ordered In0.8Al0.2As (I-4m2, no. 119)
functional: DFT-HSE06
volume: 27 Å³ per atom

Ta6Au5C4 (P-3m1, no. 164)
functional: DFT-r2SCAN
volume: 15 Å³ per atom

LaTaNi2Si2 (P63/mmc)
functional: DFT-r2SCAN
volume: 17 Å³ per atom

ThB2O5 (Pmn2_1, no. 31)
functional: DFT-HSE06
volume: 9 Å³ per atom
measured: ThB2O5 (C2/c): volume = 12.59 Å³/atom (diffraction)

Li3ScO3 (P1, no. 1)
functional: r²SCAN+rVV10
volume: 9 Å³ per atom

LaBiOS2 (C2/m, no. 12)
functional: r²SCAN+D4
volume: 23 Å³ per atom

ordered K2Hg0.5Cd0.5Te (R-3m, no. 166)
functional: r²SCAN+rVV10
volume: 35 Å³ per atom

Ti5S4 (I4/m, no. 87)
functional: DFT-r2SCAN
volume: 16 Å³ per atom

Sr2PaN3 (Fddd)
functional: r²SCAN+rVV10
volume: 17 Å³ per atom

CsTaO3 (caesium tantalate) (P2_1/c, no. 14)
functional: r²SCAN+rVV10
volume: 19 Å³ per atom

Mg2NiIr2Ga (Cmcm, no. 63)
functional: DFT-r2SCAN
volume: 15 Å³ per atom

Ni3GeSi5 (P4/nmm, no. 129)
functional: DFT-r2SCAN
volume: 13 Å³ per atom